r2SCAN+D3(BJ) run on GeP (C2/m) finished: volumetric mass density = 3.973 g cm⁻³, average nearest-neighbor distance ⟨dNN⟩ = 2.336 Å, mean separation ⟨d⟩ between germanium and its 4 closest neighbors = 2.363 Å [lab value: GeP (tetragonal high-pressure phase (distorted NaCl), quenched, I4mm): density 4.9 g/cm³ (X-ray density)]
HSE run on Na2K4AsSb (P-6m2) finished: volumetric mass density = 2.350 g cm⁻³, average nearest-neighbor distance ⟨dNN⟩ = 3.330 Å, lattice parameter a = 5.491 Å, length of lattice vector c = 10.80 Å, mean Sb-site bond distance (CN = 3) = 3.170 Å
r²SCAN run on Mg2Pb3S5 (R-3m) finished: volumetric mass density = 6.005 g cm⁻³, average nearest-neighbor distance ⟨dNN⟩ = 2.789 Å, lattice parameter a = 3.982 Å, length of lattice vector c = 50.18 Å, mean Mg-site bond distance (CN = 6) = 2.686 Å
r²SCAN run on ScYLi2Se3S (Pm) finished: volumetric mass density = 4.071 g cm⁻³, average nearest-neighbor distance ⟨dNN⟩ = 2.706 Å, lattice parameter a = 6.781 Å, cell length b = 3.920 Å, length of lattice vector c = 6.809 Å, angle β between the conventional lattice vectors a and c = 110.1 degrees
r²SCAN run on TaW2Si6 (Fmmm) finished: volumetric mass density = 9.620 g cm⁻³, average nearest-neighbor distance ⟨dNN⟩ = 2.619 Å, lattice parameter a = 4.570 Å, cell length b = 7.905 Å, length of lattice vector c = 13.71 Å, mean Ta-site bond distance (CN = 10) = 2.639 Å
r²SCAN run on Ru3Co3Ta2 (Fmmm) finished: volumetric mass density = 13.25 g cm⁻³, average nearest-neighbor distance ⟨dNN⟩ = 2.648 Å, lattice parameter a = 7.474 Å, cell length b = 7.506 Å, length of lattice vector c = 7.521 Å, mean separation ⟨d⟩ between cobalt and its 12 closest neighbors = 2.652 Å
GGA-PBEsol run on Ge3Se4 (Pbam) finished: volumetric mass density = 5.362 g cm⁻³, average nearest-neighbor distance ⟨dNN⟩ = 2.541 Å, lattice parameter a = 7.778 Å, cell length b = 11.27 Å, length of lattice vector c = 3.773 Å, Ge-site bond distance averaged over the first neighbor shell = 2.847 Å
r²SCAN run on PtCaO3 (Cmcm) finished: volumetric mass density = 8.235 g cm⁻³, average nearest-neighbor distance ⟨dNN⟩ = 2.080 Å, lattice parameter a = 3.142 Å, cell length b = 9.891 Å, length of lattice vector c = 7.350 Å, mean Pt-site bond distance (CN = 6) = 2.036 Å [lab value: a = 3.126, b = 9.92, c = 7.351 Å (on the paper's own axes)]
HSE run on ordered Sn0.5Ge0.5S2 (P21) finished: volumetric mass density = 3.173 g cm⁻³, average nearest-neighbor distance ⟨dNN⟩ = 2.249 Å, lattice parameter a = 5.999 Å, cell length b = 10.31 Å, length of lattice vector c = 6.185 Å, angle β between the conventional lattice vectors a and c = 119.0 degrees
HSE run on LaAlPAs (Cm) finished: volumetric mass density = 4.326 g cm⁻³, average nearest-neighbor distance ⟨dNN⟩ = 2.491 Å, lattice parameter a = 14.40 Å, cell length b = 4.143 Å, length of lattice vector c = 7.139 Å, angle β between the conventional lattice vectors a and c = 101.5 degrees
r²SCAN run on W2V (I4/mmm) finished: volumetric mass density = 15.52 g cm⁻³, average nearest-neighbor distance ⟨dNN⟩ = 2.676 Å, lattice parameter a = 3.106 Å, length of lattice vector c = 9.286 Å, mean W-site bond distance (CN = 8) = 2.692 Å
r²SCAN run on GaHg2CuTeS3 (P1) finished: volumetric mass density = 6.535 g cm⁻³, average nearest-neighbor distance ⟨dNN⟩ = 2.401 Å, lattice parameter a = 5.824 Å, cell length b = 5.852 Å, length of lattice vector c = 6.936 Å, mean separation ⟨d⟩ between tellurium and its 4 closest neighbors = 2.687 Å